Formula; Symmetry; System; Functional; Remark; Result; measured
AgCuAl3; R3m; -; PBE; -; "density of states within about 0.2 eV of the Fermi energy 0.303 states/eV per atom; directionally averaged bare plasma frequency 7.349 eV; unscreened plasma energy in the basal plane 7.238 eV; intraband plasma energy for polarisation parallel to the c axis 7.565 eV; ⟨ρλ⟩ (orientational average) 10.67 10⁻¹⁶ Ω m²; ρλ figure of merit for basal-plane transport 11.04 10⁻¹⁶ Ω m²"; -
ordered Zr0.5Ti0.5Cl3; P-31m; -; optB88-vdW; -; "density of states within about 0.2 eV of the Fermi energy 0.499 states/eV per atom; spin polarization P close to the Fermi level 78.17 %; maximum local spin moment 0.528 μ_B"; -
YAgO2; P-6m2; started as P3m1; PBEsol; doubtful; density of states within about 0.2 eV of the Fermi energy 0.129 states/eV per atom; -
zinc telluride; P63/mmc; at 1 GPa; WC; -; "density of states within about 0.2 eV of the Fermi energy 0.275 states/eV per atom; average Fermi velocity 5.845 10⁵ m/s"; -
tantalum diselenide; R-3m; -; PBE+D3(BJ); -; "density of states within about 0.2 eV of the Fermi energy 0.522 states/eV per atom; average Fermi velocity 5.307 10⁵ m/s; directionally averaged bare plasma frequency 4.493 eV; unscreened plasma energy in the basal plane 5.249 eV; intraband plasma energy for polarisation parallel to the c axis 2.333 eV; ⟨ρλ⟩ (orientational average) 14.04 10⁻¹⁶ Ω m²"; TaSe2 (P63/mmc): plasma energy 0.746 eV (single crystal, along c, polarised reflectivity), plasma energy 0.746 eV (along c, from the spectral weight below 2,000 cm⁻¹, by infrared reflectivity, on a single crystal)
Ta2NbSi6; C222; -; PBE; -; density of states within about 0.2 eV of the Fermi energy 0.341 states/eV per atom; -
HfSi4C3Ge2; I-4m2; -; TPSS; -; density of states within about 0.2 eV of the Fermi energy 0.272 states/eV per atom; -
Zn4OsN4; P-43m; -; PBE; -; density of states within about 0.2 eV of the Fermi energy 0.316 states/eV per atom; -
ZrTiSe4; P2/m; -3% biaxial strain in the (100) plane; LDA; -; "density of states within about 0.2 eV of the Fermi energy 0.261 states/eV per atom; strain energy 18.48 meV per atom; mean in-plane stress σ∥ (positive = tensile) -4.578 GPa"; -
Al2AsN; Cm; +1% biaxial strain in the (010) plane; r²SCAN; -; "density of states within about 0.2 eV of the Fermi energy 0.027 states/eV per atom; strain energy 2.022 meV per atom; mean in-plane stress σ∥ (positive = tensile) 2.088 GPa"; -
VMo2GeSi5; Cm; -; LDA; -; density of states within about 0.2 eV of the Fermi energy 0.347 states/eV per atom; -
Li2Mg; Cmcm; -; r²SCAN; -; density of states within about 0.2 eV of the Fermi energy 0.452 states/eV per atom; -
ordered CrSe0.5Te0.5; Pmn21; +2.4% uniaxial strain along [100], other dimensions held; LDA; -; "density of states within about 0.2 eV of the Fermi energy 0.696 states/eV per atom; maximum local spin moment 3.723 μ_B"; -
HfTiCu2Ge2; I4mm; +3.6% biaxial strain in the (110) plane, other dimensions held; PBEsol; -; "density of states within about 0.2 eV of the Fermi energy 0.344 states/eV per atom; mean in-plane stress σ∥ (positive = tensile) 11.34 GPa"; -
Ca2AgSn; Amm2; -; PBEsol; -; density of states within about 0.2 eV of the Fermi energy 0.488 states/eV per atom; -
NbW2; I4/mmm; -1.6% biaxial strain in the (001) plane; r²SCAN; -; density of states within about 0.2 eV of the Fermi energy 0.404 states/eV per atom; -